monoclinic zinc phosphorus trisulfide (Zn$_2$P$_2$S$_6$) [C2/m] (at the r2SCAN+rVV10 geometry) was studied in evGW0, where its calculated min. direct gap equals 4.11 eV.

antiferroelectric potassium cyanide was studied in optB86b-vdW, where its isotropic modulus of rigidity equals 6.02 GPa, its effective isotropic Young modulus Y equals 16.3 GPa and its ν$_{iso}$ equals 0.351.

Within AM05, HfRh3 [Pm-3m] is found to have a volume of 15 Å³ per atom. In the lab, it shows a volume of 14.96 Å³/atom (diffraction).

chalcopyrite silver gallium sulfide was studied in RPBE, where its longitudinal acoustic velocity (v$_L$) equals 4.26 km/s, its transverse sound velocity equals 2.18 km/s and its Debye temp. equals 253 K. Experiment gives it a Debye temperature of 255 K (T → 0 K).

Within rVV10, osbornite (titanium nitride) is found to have an isotropic modulus of rigidity of 180 GPa, an effective isotropic Young modulus Y of 442 GPa, a ν$_{iso}$ of 0.228, a C$_{11}$ of 561 GPa, a C$_{12}$ of 126 GPa and a C$_{13}$ of 126 GPa. Measurements on it find a shear modulus of 173 GPa (Brillouin scattering), a Young's modulus of 350 GPa, a Poisson's ratio of 0.19 (cubic), a C11 of 625 GPa (cubic) and a C12 of 165 GPa (cubic).

Within SCAN, orthorhombic Cr$_3$B$_4$ [Immm] is found to have a volume of 8 Å³ per atom. Experiment gives it a volume of 8.20 Å³/atom (diffraction).

Within vdW-DF-cx, gamma-copper(I) iodide [F-43m] is found to have a lattice parameter a of 5.982 Å. Experimentally, it has a = 6.054 Å (zincblende).

CaC2-type gadolinium dicarbide was studied in r2SCAN+D3, where its spin magnetic moment of Gd equals 6.93 μB.